| compound | symmetry | case | theory | remark | result | experiment |
|---|---|---|---|---|---|---|
| GeSSe | No. 156 | - | LDA | - | bulk modulus 43 GPa | - |
| LuScO3 | No. 167 | - | PBE | - | lowest q = 0 optical phonon frequency ν_opt (minus sign if imaginary) -237.8 cm^-1 | - |
| In3PSb2 | No. 139 | at 3 gigapascals | r2SCAN | - | (V − V0)/V0 -4.455 % | - |
| kappa-Al2O3 | - | biaxially strained by +1.2% in the (010) plane | r2SCAN | - | mean atomic volume 9.1 Å3/atom | unstrained Al2O3 (Pna21): volume 9.03 Å³/atom (diffraction) |
| akimotoite (MgSiO3) | No. 148 | biaxially strained by +3% in the (0001) plane | PW91 | - | E_strained − E_unstrained 25.24 meV/atom; direction-averaged in-plane stress σip (positive for tension) 14.07 GPa | - |
| AlInN2 | No. 156 | - | LDA | - | E_form -0.88 eV atom⁻¹ | - |
| YLuO3 | No. 156 | +1% [11-20] uniaxial strain, lateral dimensions fixed | PBEsol | - | E_strained − E_unstrained 1.048 meV/atom; σ_uniaxial (tensile > 0) 2.592 GPa | - |
| La3Fe4Al7 | Immm | - | PBE | - | cell parameter a 4.204 Å; b 9.779 Å; lattice parameter c 12.65 Å | - |
| AlBaGe | No. 187 | - | PBE | without LO-TO splitting | maximum zone-center phonon frequency (no LO-TO splitting) 328 cm^-1 | - |
| PtLi | No. 221 | - | MACE-MPA-0 (machine-learned potential) | - | bulk modulus 105 GPa | - |
| VHfSe2Te2 | - | two-dimensional crystal, same cell size and shape as HfTaSe2Te2 | rVV10 | - | N(E) within ~0.2 eV of EF 0.474 states/eV per atom; spin polarization near EF 65.38 %; maximum local spin moment 1.363 Bohr magnetons | - |
| VTaTe2 | No. 166 | - | SevenNet-l3i5 (machine-learned potential) | doubtful: it relaxed to a cell whose proportions differ from the given one's by over 8% | bulk modulus 98 GPa | - |